Computed values

## trigonal Ba3ScBi2O9 (P-3m1, No. 164), Ge substitutional on Bi (GeBi), 1 in every 4 substituted
r2SCAN results
lattice constant a: 5.901 Å
lattice constant c: 7.257 Å
mean distance from the doped site to its 6 nearest neighbours: 1.961 Å
change in volume per atom: -5.205 %

## YMn2Pd9 (P4/mmm), Zn substituting for Mn, 1 in 4
r2SCAN results
remark: not the ground state
lattice constant a: 3.995 Å
lattice constant c: 11.73 Å
mean distance from the doped site to its 12 nearest neighbours: 2.760 Å
change in volume per atom: -0.288 %

## ReGaSi (P4/nmm), Zn substituting for Ga, 1 in 16
r2SCAN results
lattice constant a: 3.182 Å
lattice constant c: 8.053 Å
mean distance from the doped site to its 14 nearest neighbours: 2.818 Å
change in volume per atom: -0.110 %

## rhombohedral Rb2K2HgP2 (R-3m, No. 166), Al substitutional on Hg (AlHg), 1 in every 4 substituted
r2SCAN results
lattice constant a: 5.772 Å
lattice constant c: 27.87 Å
mean distance from the doped site to its 2 nearest neighbours: 2.214 Å
change in volume per atom: 0.643 %

## orthorhombic Mg3V2O8 (Cmce, No. 64), Ti substitutional on vanadium (Ti_{V}), 1 in every 4 substituted
r2SCAN results
lattice constant a: 6.086 Å
lattice constant b: 11.40 Å
lattice constant c: 8.371 Å
mean distance from the doped site to its 4 nearest neighbours: 1.826 Å
change in volume per atom: 1.557 %

## NaCNS (Pnma)
HSE06 results
lattice constant a: 13.48 Å
lattice constant b: 4.101 Å
lattice constant c: 5.668 Å
density: 1.718 g/cm³
mean distance to the nearest neighbour: 1.603 Å
shortest distance between two atoms: 1.171 Å
measured: a = 13.38, b = 4.09, c = 5.66 Å (diffraction, on the paper's own axes), density = 1.73 g/cm³

## rhombohedral LaZnPO (R-3m, No. 166), In substitutional on Zn (InZn), 1 in every 8 substituted
PBEsol results
lattice constant a: 4.036 Å
lattice constant c: 31.06 Å
mean distance from the doped site to its 4 nearest neighbours: 2.545 Å
change in volume per atom: 1.822 %

## rhombohedral CoCuAl5 (R3m, No. 160)
r2SCAN results
lattice constant a: 2.801 Å
lattice constant c: 43.69 Å
density: 4.319 g/cm³
mean distance to the nearest neighbour: 2.545 Å
shortest distance between two atoms: 2.445 Å

## monoclinic Hf3Zr2S6Se4 (Cm, No. 8)
r2SCAN+D3(BJ) results
lattice constant a: 31.93 Å
lattice constant b: 3.687 Å
lattice constant c: 6.039 Å
density: 5.728 g/cm³
mean distance to the nearest neighbour: 2.570 Å
β of the conventional cell: 90.61 °

## hexagonal Hf4InN3 (P63/mmc, No. 194)
r2SCAN results
lattice constant a: 3.209 Å
lattice constant c: 25.36 Å

## ZnGa4As4S (R3m), Ge substituting for As (site 3 of 4), 1 in 16
r2SCAN results
lattice constant a: 3.969 Å
lattice constant c: 48.80 Å
mean distance from the doped site to its 4 nearest neighbours: 2.398 Å
change in volume per atom: -0.040 %

## Ir5Al6 (C2/m), Cd substituting for Al (12-fold site), 1 in 18
r2SCAN results
lattice constant a: 7.239 Å
lattice constant b: 12.80 Å
lattice constant c: 4.230 Å
mean distance from the doped site to its 12 nearest neighbours: 2.841 Å
change in volume per atom: 1.312 %

## triclinic In2F3 (P-1, No. 2), Br substitutional on F (BrF) (site 3 of 3), 1 in every 18 substituted
PBEsol results
lattice constant a: 4.730 Å
lattice constant b: 5.835 Å
lattice constant c: 7.751 Å
mean distance from the doped site to its 5 nearest neighbours: 3.019 Å
change in volume per atom: 5.740 %

## orthorhombic Cd2Hg2SeTe3 (Pmm2, No. 25), Bi substitutional on Te (BiTe) (site 1 of 2), 1 in every 12 substituted
r2SCAN results
lattice constant a: 4.552 Å
lattice constant b: 9.126 Å
lattice constant c: 6.510 Å
mean distance from the doped site to its 4 nearest neighbours: 2.823 Å
change in volume per atom: 0.275 %

## stannite-type Cu2ZnSiTe4, Zr substitutional on Cu (ZrCu), 1 in every 10 substituted
r2SCAN results
lattice constant a: 6.009 Å
lattice constant c: 12.12 Å
mean distance from the doped site to its 4 nearest neighbours: 2.760 Å
change in volume per atom: 2.954 %

## tetragonal Sc2AlSi2 (P4/mbm, No. 127), Tl substitutional on Al (TlAl), 1 in every 6 substituted
r2SCAN results
lattice constant a: 6.644 Å
lattice constant c: 3.988 Å
mean distance from the doped site to its 4 nearest neighbours: 2.755 Å
change in volume per atom: 1.591 %

## trigonal KTlAu2Te2 (P-3m1, No. 164)
r2SCAN results
lattice constant a: 4.704 Å
lattice constant c: 9.658 Å

## Cd7ZnSe5Te3 (Pm)
HSE06 results
lattice constant a: 7.652 Å
lattice constant b: 4.412 Å
lattice constant c: 14.45 Å

## rhombohedral NaLaTl2I6 (R3, No. 146), In substitutional on Tl (InTl) (site 1 of 2), with 12.5% indium
HSE06 results
lattice constant a: 8.572 Å
lattice constant c: 21.99 Å
mean distance from the doped site to its 6 nearest neighbours: 3.522 Å
change in volume per atom: -0.121 %

## monoclinic Cd2Zn2SeTe3 (C2, No. 5), I substitutional on Te (ITe) (site 1 of 2), 1 in every 12 substituted
r2SCAN results
lattice constant a: 13.80 Å
lattice constant b: 6.310 Å
lattice constant c: 6.298 Å
mean distance from the doped site to its 4 nearest neighbours: 2.979 Å
change in volume per atom: 1.948 %

## tetragonal Ag5ZnIn (P4/mmm, No. 123)
r2SCAN results
lattice constant a: 4.268 Å
lattice constant c: 7.080 Å

## SrGaTaO5 (C2/c)
HSE06 results
lattice constant a: 6.958 Å
lattice constant b: 9.234 Å
lattice constant c: 7.503 Å
density: 6.334 g/cm³
mean distance to the nearest neighbour: 1.951 Å
β of the conventional cell: 114.5 °

## orthorhombic AgBiSBr2 (Cmcm, No. 63)
r2SCAN+D3(BJ) results
lattice constant a: 4.050 Å
lattice constant b: 13.99 Å
lattice constant c: 9.128 Å

## tetragonal CdSn4Se5 (I4/m, No. 87)
HSE06 results
lattice constant a: 9.423 Å
lattice constant c: 5.995 Å
density: 6.128 g/cm³
mean distance to the nearest neighbour: 2.873 Å
shortest distance between two atoms: 2.847 Å